Computed values

With r²SCAN, we obtain for CaCu₂Si₂Th(011̄2) surface (P3̄m1) a surface energy of 1.2 J/m². With optB86b-vdW, we obtain for 4Hc-Se₂Ta a barrier to sliding of 1.62 meV/Å² and a barrier to sliding, at the harder gap if there are two of 2.58 meV/Å². Calculations on GaMgS₄Tl(112) surface (I4̄) with band alignment in G0W0 (on r2SCAN's bands) yield an ionisation energy by G0W0 of 8.17 eV and an electron affinity by G0W0 at the most stable face of 5.06 eV. With r²SCAN, we obtain for B₂MoP₄ (P6₃/mmc) a density of 4.22 g/cm³, an energy above competing phases of 55 meV/atom and a cohesive energy of 4.97 eV/atom. With our DFT code (PBE), we obtain for the type-B CoSi₂/Si interface with 1/3 ML P in plane 2 and a doping concentration of 1.95 × 10²⁰ cm⁻³ an electron barrier of 0.0893 eV, a work of separation of 2.61 J/m², a Fermi level's depth in the slab's own bands of 0.00 eV and a log10 of the p-type contact resistivity of -8.22 Ω cm². Calculations on AgCl₆Rb₂Sb (P2₁/c) with HSE06 yield a calculated band gap of 2.5 eV. Calculations on Rh₃STe(001) surface (P4mm) with RPBE yield an adsorption energy of H by RPBE of -0.17 eV, an adsorption energy of S by RPBE of 0.05 eV and an adsorption energy of H less that of S by RPBE of -0.22 eV. With our DFT code (PBEsol), we obtain for Si: silicon with 2 B and 1 N added, and 2 Si removed, in charge state −1, structure 03ce9f an energy from the start of -0.39 eV. Calculations on LuMgIn (P-62m) with PBE yield a magnetic moment of 0.0 μB per atom. Calculations on FePrSi₃(100) surface (I4mm) with r²SCAN yield a work function of 3.7 eV. With r²SCAN, we obtain for F₂Zn (Fm3̄m) a volume of 10 Å³ per atom. Experimentally, F2Zn (P42/mnm) has a volume of 11.56 Å³/atom (293 K, diffraction). With VASP (mBJ), we obtain for Ga₃InSb₄ under −2% strain a log10 of the direct electron Auger coefficient Cn of -28.44 cm⁶/s, a log10 of the direct hole Auger coefficient Cp of -26.87 cm⁶/s and a height of the lowest X or L valley of 0.225 eV. Calculations on LuRuTa₈(001) surface (P4/nmm) with r²SCAN yield a surface energy of 0.8 J/m². Calculations on Br₃Ca₃P (Pm3̄m) with r²SCAN yield a formation energy of -2.0 eV per atom. With the study of a defect (r2SCAN, against HSE06's band edges), we obtain for interstitial H in InGaS3 (P-1) a defect's formation energy in mid-gap, under the growth that favours it of 0.97 eV. With PBEsol, we obtain for GeSbZr (Pnma) a density of 7.63 g/cm³ and a states at Fermi level of 0.43 per eV per atom. Calculations on carbon-doped GaP with a dopant concentration of 10^18.1 cm⁻³, annealed at 500 °C after growth at 1000 °C, an anion share of 0 and a hydrogen pressure of 10^−2 bar with HSE (33% exact exchange) defect energies in mass action yield a log10 of the holes per cm³ of 17.96. With VASP (PBE+U), we obtain for GaN containing silicon as an impurity a level above the valence edge of 1.538 eV, a log10 of the hole capture coefficient of -13.6 cm³/s and a luminescence energy of 1.46 eV. Calculations on F₈HfNi (C2/m) with r2SCAN+rVV10 yield a volume of 12 Å³ per atom. Calculations on MoP₂(101̄) surface (C2/m) with r²SCAN yield a work function of 5.2 eV. Calculations on 3R-CaSi₂(101̄4) surface (R3̄m) with r²SCAN yield a surface energy of 0.9 J/m². Calculations on a F-for-O substitution (FO) in B₂O₁₀Rb₂Si₃ (Cc) with the study of a defect (r2SCAN, against HSE06's band edges) yield a defect's formation energy in mid-gap, under the growth that favours it of 0.25 eV. With r²SCAN, we obtain for interstitial H (Hᵢ) in Dy₅PbPd₂ (I4/mcm) (remark: 4f moments left out) a binding energy of one added H atom of 1.23 eV, a volume that one added H atom takes up of 0.6 Å³ and a change of the cell's net moment with one H atom added of 0.00 μB. Calculations on AlF₄Na (C2) (ion: Na, by: vacancy, directions: 1) with a learned potential (on structures that it relaxed and DFT didn't) yield a migration barrier for Na by vacancies, by a learned potential of 0.16 eV.